Simulation summary

Crystal, Symmetry, System, experimental value, Functional, Result
wurtzite BeO, P63mc, -, volume 6.90 Å³/atom (diffraction), DFT (PBEsol), V/N 7 Å3/atom
Sc2O3 (scandia), R-3c, external pressure of 4 GPa, "Sc2O3 (cubic, Ia-3) at ambient pressure: band gap 6.0 eV", DFT (PBEsol), calculated direct band gap 4.328 eV
γ-magnesium orthosilicate, -, -, "density 3.549 g/cm³ (γ, 298 K), a = 8.065 Å (γ, spinel type (ringwoodite), single crystal)", DFT (r2SCAN), crystallographic density D_x 3.580 g/cm³; mean distance to the closest neighbouring atom 1.778 Å; a 8.052 Å; smallest separation between any magnesium atom and another atom 2.059 Å
HgTe, F-43m, -, "longitudinal speed of sound 2.76 km/s (298 K), Debye temperature 142.8 K (from elastic constants, limit T to 0 K)", DFT (r2SCAN), longitudinal acoustic velocity (polycrystalline average) 2.756 km/s; transverse sound velocity v_t of the polycrystalline aggregate 1.335 km/s; Debye temperature from elastic constants 135.9 K
ordered Mg0.25Zn0.75O, P3m1, -3.6% equibiaxial strain in (0001), "Mg0.25Zn0.75O (alloy, wurtzite, P63mc): band gap 3.8 eV (film, 300 K, optical absorption)", HSE06@PBE, calculated band gap E_g 3.0 eV
CaAl2ZrO6 (calcium aluminum zirconium oxide), R32, -, -, DFT (PBEsol), crystallographic density D_x 4.758 g/cm³; mean distance to the closest neighbouring atom 1.933 Å; a 5.210 Å; lattice parameter c 12.53 Å; mean distance between the calcium site and the 3 closest atoms 2.226 Å
SrPbRu2O6, I-42m, +1% biaxial strain in the (110) plane, -, DFT (PBEsol), V/N 12 Å3/atom
In2GaAs3 (indium gallium arsenide), Imm2, -, -, AM05, V/N 26 Å3/atom
Ge2SbAlTe5, P3m1, "(0001) plane strained biaxially by +2%, remaining dimensions unchanged", -, rev-vdW-DF2, "energy difference ΔE with respect to the unstrained lattice 6.855 meV per atom; average in-plane normal stress (+ tensile, − compressive) 1.900 GPa"
ordered Hf0.5Zr0.5SSe, -, two-dimensional (2D) nanosheet, -, DFT (PBEsol), ionisation energy 5.8 eV
Pt3NiGeSi3, Pm, "+3% uniaxial deformation along [001], cell otherwise fixed", -, r2SCAN+rVV10, density of states within about 0.2 eV of the Fermi energy 0.297 states/eV per atom
LaAl2ScO6 (lanthanum aluminum scandium oxide), P3m1, -, -, DFT (PBE), hole eff. mass (directional harmonic avg.) 1.348 m_e
CaH2 (calcium hydride), P42/mnm, external pressure of 16 GPa, -, PET-MAD-S 1.6 (machine-learned potential), lowest Γ-point phonon frequency excluding acoustic modes (imaginary reported as negative) -590.8 cm-1
YSc4N5, R-3m, -, -, MACE-MPA-0+D3(BJ) (machine-learned potential), modulus of rigidity (Hill average) 159.9 GPa; modulus of elasticity (Hill average) 374.8 GPa; elastic constant C11 395.8 GPa; elastic constant C12 83.40 GPa; elastic constant C13 82.96 GPa; elastic constant C33 424.9 GPa
Pb4C3Ge, P-43m, -, -, SevenNet-0 (machine-learned potential), V/N 23 Å3/atom
InAlN2O8, C2, -, -, DFT (PBE), average electron effective mass 0.65 m_e